Calculated properties

PBEsol run on AlGa3N4 in I-42m finished: calculated band-gap energy = 2.30 eV [experiment: AlGa3N4 (alloy, P63mc): band gap = 3.95 eV (film, 106 nm, 300 K, spectroscopic ellipsometry)]